Simulation summary

r2SCAN+rVV10 run on K2LiPSe4 (space group Fddd) finished: calculated bandgap = 1.80 eV
HSE06 run on nickel niobate (space group P42/mnm) finished: calculated bandgap = 3.59 eV; vs experiment: NiNb2O6 (columbite-type orthorhombic, Pbcn): band gap 2.2 eV
r2SCAN+U run on MnPaNpO6 (space group C2/c) finished: calculated bandgap = 1.04 eV
r²SCAN run on MgRu2P2 (space group I4/mmm) finished: calculated bandgap = 0.00 eV
r²SCAN run on Sr2AgGa (space group Amm2) finished: calculated bandgap = 0.00 eV
HSE06 run on Ba5PdI4 (space group C2/m) finished: calculated bandgap = 0.00 eV
HSE06 run on LiCuPaTe3 (space group Cmcm) finished: calculated bandgap = 0.91 eV
HSE06 run on Bi3B7O12 (space group P-1) finished: calculated bandgap = 1.00 eV
HSE06 run on Ba2LaCu2CoO7 (space group Pmmm) finished: calculated bandgap = 1.45 eV
HSE06 run on C25H35NO4 (space group P1) finished: calculated bandgap = 4.54 eV
HSE06 run on CsRb2KCl4 (space group P2/m) finished: calculated bandgap = 6.25 eV
HSE06 run on Ca2CdP2 (space group Cmc21) finished: calculated bandgap = 2.01 eV; vs experiment: optical gap 1.98 eV (at an unstated temperature, by optical measurements)
HSE06 run on EuPd2P2 (space group I4/mmm) finished: calculated bandgap = 0.00 eV
r2SCAN+rVV10 run on copper antimony diselenide (space group Cm) finished: calculated bandgap = 0.00 eV; vs experiment: CuSbSe2 (Pnma): band gap 1.04 eV (powder, diffuse reflectance)
r²SCAN run on Sc2Co3Zn (space group P63/mmc) finished: calculated bandgap = 0.00 eV
HSE06 run on C8H20N2O4 (space group P-1) finished: calculated bandgap = 5.48 eV
HSE06 run on Tl4TeBr2 (space group I-42d) finished: calculated bandgap = 1.51 eV
r²SCAN run on SrIrBN (space group P4/nmm) finished: calculated bandgap = 0.00 eV
HSE06 run on KSb2O4H2Te2 (space group R-3) finished: calculated bandgap = 0.98 eV
HSE06 run on RbBeRhSe3 (space group Cmcm) finished: calculated bandgap = 1.01 eV
HSE06 run on CsTbGeBr6 (space group P312) (remark: 4f levels left out) finished: calculated bandgap = 4.43 eV
GW (G0W0@HSE06) run on YCrO4 (space group I4122) finished: calculated bandgap = 2.45 eV
HSE06 run on PtAu2F6 (space group P21/c) finished: calculated bandgap = 1.61 eV
GW (G0W0@r2SCAN) run on ordered BaHf0.25Ti0.75O3 (space group I4mm) finished: calculated bandgap = 3.85 eV